{"compound": "O2 Pb1 Sn1", "space_group": "P4mm", "method": "HSE06@PBE", "computed energy band gap [eV]": 1.2}
{"compound": "Cu1 O2 Zn1(110) slab", "space_group": "Pmma", "system": "slab thickness = 7.9 Å", "method": "GGA-PBEsol", "remark": "doubtful: the gap is so narrow that the bands may be crossed or inverted", "computed energy band gap [eV]": 0.1}
{"compound": "Na2 Nb1 O6 Ta1(11-20) slab", "space_group": "R-3", "system": "slab thickness = 11.1 Å", "method": "PBE0@PBE", "computed energy band gap [eV]": 5.4}
{"compound": "SiGe5N8", "space_group": "I-4", "method": "GGA-PBE", "computed energy band gap [eV]": 2.0}
{"compound": "GaAl2P3", "space_group": "Imm2", "system": "(010) surface, 5.8 Å film", "method": "GGA-PBEsol", "computed energy band gap [eV]": 0.5}
{"compound": "S1 Se3 Sn1 Ti1", "space_group": "Pm", "system": "sheet, N = 3 layers", "method": "PBE+D3(BJ)", "computed energy band gap [eV]": 0.0}
{"compound": "Y3InP4", "space_group": "Pm-3m", "method": "HSEsol", "computed energy band gap [eV]": 0.0}
{"compound": "O1 Pb1", "space_group": "P4/nmm", "system": "sheet, N = 4 layers", "method": "r²SCAN", "computed energy band gap [eV]": 1.8, "measured": "bulk O1 Pb1 (tetragonal alpha-O1 Pb1, P4/nmm): band gap = 1.9 eV (optical measurement)"}
{"compound": "Cu2GeSe3", "space_group": "Cc", "system": "(010) surface, 17.6 Å film", "method": "GGA-PBEsol", "remark": "doubtful: the gap is so narrow that the bands may be crossed or inverted", "computed energy band gap [eV]": 0.1, "measured": "bulk Cu2GeSe3 (Cc): band gap = 0.81 eV (300 K, optical absorption edge)"}
{"compound": "cubic GaAs(110) slab", "system": "slab thickness = 4.0 Å", "method": "HSE03", "computed energy band gap [eV]": 2.1, "measured": "bulk GaAs (F-43m): band gap = 1.42 eV (300 K)"}
{"compound": "ordered Al0.75Ga0.25Sb", "space_group": "P-43m", "method": "HSE06@PBE", "computed energy band gap [eV]": 1.1}
{"compound": "ordered Ga0.75In0.25N", "space_group": "Pmc21", "method": "HSE06@PBE", "computed energy band gap [eV]": 2.0, "measured": "Ga0.75In0.25N (alloy, P63mc): band gap = 2.55 eV (film, 105 nm, 295 K, optical transmission)"}
{"compound": "Mo2SSe3", "space_group": "Pmn21", "system": "sheet, 1 layer", "method": "rev-vdW-DF2", "computed energy band gap [eV]": 1.5}
{"compound": "GeSiO4", "space_group": "P21/c", "system": "(001) surface, 4.7 Å film", "method": "GGA-PBEsol", "computed energy band gap [eV]": 4.3}
{"compound": "Hf1 O2(100) slab", "space_group": "Pca21", "system": "slab thickness = 10.4 Å", "method": "HSE06@PBE", "computed energy band gap [eV]": 6.0, "measured": "bulk Hf1 O2 (P21/c): band gap = 5.9 eV"}
{"compound": "As1 Au1 P2 Se7", "space_group": "C2", "system": "sheet, N = 2 layers", "method": "HSE", "computed energy band gap [eV]": 0.6}
{"compound": "C3 Cd2 Mg1 N6(010) slab", "space_group": "C2/m", "system": "slab thickness = 5.2 Å", "method": "HSE06@PBE", "computed energy band gap [eV]": 3.4}
{"compound": "CuPt-ordered Al0.5Ga0.5As(11-20) slab", "system": "slab thickness = 10.2 Å", "method": "HSE06@PBE", "computed energy band gap [eV]": 1.4}
{"compound": "Ge3 N8 Si1 Sn2", "space_group": "Pm", "method": "GGA-PBEsol", "computed energy band gap [eV]": 1.4}
{"compound": "γ-Si2GeN4", "method": "HSE06@PBE", "computed energy band gap [eV]": 4.4}
{"compound": "body-centered cubic K(110) slab", "system": "slab thickness = 3.7 Å", "method": "GGA-PBE", "computed energy band gap [eV]": 0.0, "measured": "bulk K (Im-3m): band gap = 0 eV (a metal, no gap)"}
{"compound": "zincblende HfC(110) slab", "space_group": "F-43m", "system": "slab thickness = 8.9 Å", "method": "GGA-PBEsol", "computed energy band gap [eV]": 0.0}
{"compound": "Ge1 S2 Sb2 Te2", "space_group": "R3m", "system": "sheet, 1L nanosheet", "method": "rev-vdW-DF2", "computed energy band gap [eV]": 0.2}
{"compound": "Ir6 Ru1(100) slab", "space_group": "C2/m", "system": "slab thickness = 4.2 Å", "method": "GGA-PBE", "computed energy band gap [eV]": 0.0}
{"compound": "ordered PbS0.6Se0.4", "space_group": "R-3m", "method": "r²SCAN", "computed energy band gap [eV]": 0.5}
{"compound": "Cl1 Cr1 O1", "space_group": "Pmmn", "system": "sheet, 1L nanosheet", "method": "HSEsol", "computed energy band gap [eV]": 3.3, "measured": "bulk Cl1 Cr1 O1 (Pmmn): band gap = 3.2 eV"}
{"compound": "Cd1 O6 Si2 Zn1", "space_group": "Cm", "method": "GGA-PBEsol", "computed energy band gap [eV]": 1.4}
{"compound": "PtS", "system": "(101) film, about 9 Å thick, with Se for the outermost S", "method": "HSE06@PBE", "computed energy band gap [eV]": 0.9}
{"compound": "Al4 Mg1 O8 Zn1", "space_group": "F-43m", "method": "PBE+D3(BJ)", "computed energy band gap [eV]": 4.5}
{"compound": "Er1 Li1 O2", "space_group": "I41/amd", "method": "HSE", "computed energy band gap [eV]": 5.4}
{"compound": "Hf1 O12 Pb4 Sn2 Zr1", "space_group": "Amm2", "method": "GGA-PBE", "computed energy band gap [eV]": 1.9}
{"compound": "Mo1 S1 Se3 Te2 W2", "system": "sheet", "method": "HSE", "computed energy band gap [eV]": 1.9}